Calculated properties

r2SCAN+D4 run on Hg3Cd3S4Te2 (P3m1), Bi atom occupying a Te lattice site (site 1 of 2), substitution level 1/6 finished: substitution energy = 1.26 eV
LDA run on AlCsTe2 (I4/mcm) (remark: doubtful) finished: mean electron mass = 0.42 electron masses
HISS run on TaPt5, (110) film, about 14 Å thick ({311} on the underlying cubic axes), with Pd for the outermost Pt finished: work function = 4.85 eV
r2SCAN+D3(BJ)-ATM run on Mg2GeSiN4 (Pmn21), (010) surface, thickness t = 11.4 Å finished: ionization potential = 4.53 eV
sX-LDA run on Sr3V2O8 (R-3m), Sn substituting for V, 25% Sn finished: computed widest gap near the Fermi level = 3.177 eV, net spin moment of the cell = 1 μB [measured: undoped Sr3V2O8 (R-3m): optical gap 3.75 eV (powder, diffuse reflectance edge)]
r2SCAN run on IrMn2Si (F-43m) (remark: doubtful) finished: energy of formation = -0.35 eV per atom
mBEEF run on HfIrSn (F-43m), (110) surface, 8.9 Å film (remark: doubtful: it includes the strain energy of another functional's geometry) finished: surface energy = 1.67 J/m²
HSE12s+SOC run on InTeS (Cmcm), (001) surface, 14.2 Å film finished: computed band gap = 0.00 eV
SCAN+rVV10 run on AgNCO (P21/m), S atom occupying an O lattice site, substitution level 1/8 (remark: doubtful: it includes the strain energy of another functional's geometry) finished: substitution energy = 0.75 eV
optB88-vdW run on Sn2Pb3S4Se (I4mm), (100) surface, thickness t = 6.2 Å (remark: doubtful: it includes the strain energy of another functional's geometry) finished: surface energy = 0.55 J/m²
r2SCAN run on Hf2CuLaN4 (Cmcm) finished: bulk modulus = 205 GPa
HLE17 run on Ga8PAs7 (Pmm2) finished: computed widest gap near the Fermi level = 0.718 eV, computed gap between filled and empty levels = 0.718 eV
PBEsol run on rutile VO2 (P42/mnm) finished: density of states within about 0.4 eV of the Fermi level = 0.540 states/eV per atom, spin polarisation near the Fermi level = 70.07 %, largest spin moment on one atom = 0.858 μB
r2SCAN run on Ga4SeS3Te2 (Cm) finished: volume = 26.8 Å³ per atom
PBEsol run on W3MoO6 (R3) finished: energy of formation = -1.70 eV per atom
r2SCAN+SOC run on Ag7Au2 (P-62m), Zn atom occupying an Ag lattice site (11-fold site), substitution level 1/21 finished: density of states within about 0.4 eV of the Fermi level = 0.249 states/eV per atom